First-principles data

| Crystal | Space group | Case | lab value | Theory | Volume [Å3/atom] |
|---|---|---|---|---|---|
| monoclinic NbAs₂ | C2/m, No. 12 | +1.5% biaxial strain in the (100) plane | unstrained NbAs2 (C2/m): volume = 18.01 Å³/atom (295 K, diffraction) | PET-OMat-S (machine-learned potential) | 19.0 |
| CuAuCdGeS3Te | P1 | - | - | r²SCAN+D3(BJ) | 22.6 |